Within GW (G0W0@PBE), SnO2 (P3221) is found to have a calculated smallest direct gap of 3.417 eV. In the lab, SnO2 (rutile, P42/mnm) shows a band gap of 3.6 eV (single crystal).
tetragonal Ga2AlP3 (I-4m2) was studied in GLLB-SC, where its calculated smallest direct gap equals 2.903 eV.
Within HSE06@PBE, MgZnAsF (P3m1) (at 2 GPa) is found to have a calculated smallest direct gap of 2.006 eV.
rhombohedral ordered Mg0.5Cd0.5SnO3 (R3) was studied in HSE06@PBE, where its calculated smallest direct gap equals 3.475 eV.
Within HSE06, monoclinic CsCu3S2 (C2/m) is found to have a calculated smallest direct gap of 1.802 eV.
Within HSE06, tetragonal ordered Sn0.25Si0.25Ge0.5 (P-4m2) (remark: doubtful: the step to a band edge, which was taken from another method's bands, may not hold here) is found to have a calculated smallest direct gap of 0.943 eV.
Within r2SCAN, PbCdS2 (Pmn21) is found to have a calculated smallest direct gap of 1.788 eV.
Within r2SCAN+rVV10, orthorhombic B3N2P (Amm2) is found to have a calculated smallest direct gap of 1.184 eV.
Within LDA, Janus SnSSe is found to have a calculated smallest direct gap of 1.112 eV.
Within rev-vdW-DF2, 2H-WTe2 (P63/mmc) (+0.8% biaxial strain in the (0001) plane) is found to have a calculated smallest direct gap of 0.924 eV.
Within GW (G0W0@PBE), rock-salt SrO (Fm-3m) (at 6 GPa) is found to have a calculated smallest direct gap of 4.995 eV. Experiment gives SrO (NaCl type, Fm-3m) at ambient pressure a smallest direct gap of 5.79 eV (single crystal, 2 K, direct gap at X point).
rhombohedral ordered Ba0.5Sr0.5TiO3 (R3m) was studied in SCAN, where its calculated smallest direct gap equals 2.525 eV. Experimentally, Ba0.5Sr0.5TiO3 (alloy, Pm-3m) has a smallest direct gap of 3.96 eV (film, optical transmittance).